Calculated properties

Calculations on SbTeSe₄ [#10] with r2SCAN+rVV10 yield a formation energy of -0.09 eV per atom.
Calculations on Zr₅NiSb₃ [#193] with PBEsol yield a formation energy of -0.80 eV per atom.
With r²SCAN, we obtain for inverse Heusler Fe₂CoAl a formation energy of -0.22 eV per atom.
Calculations on Be₈Ge₈BiAs₃P₁₂ [#5] with r2SCANh yield a formation energy of -0.27 eV per atom.
With r²SCAN, we obtain for Al₁₀Ge₂O₁₉ [#1] a formation energy of -2.95 eV per atom.
With r²SCAN, we obtain for MgNi2Ge2 [Cmcm] a formation energy of -0.24 eV per atom.
Calculations on Y5Fe2Te2 [Cmcm] (no spin) with r²SCAN yield a formation energy of -0.49 eV per atom.
With PBEsol, we obtain for Ni2TiSn [Fm-3m] a formation energy of -0.48 eV per atom. In the lab, it shows a formation enthalpy of -187 kJ/mol (298 K, direct reaction calorimetry).
Calculations on BaSrO2 [R-3m] with r2SCAN0 yield a formation energy of -2.83 eV per atom.
With HSE06, we obtain for cesium tetratitanate [#12] a formation energy of -2.96 eV per atom.
With r2SCAN+rVV10, we obtain for BaLa₃Te₄ [#166] a formation energy of -1.90 eV per atom.
Calculations on zinc orthotitanate [#95] with r²SCAN yield a formation energy of -2.36 eV per atom. Experiment gives it a formation enthalpy of -1649.8 kJ/mol (tetragonal, 298 K).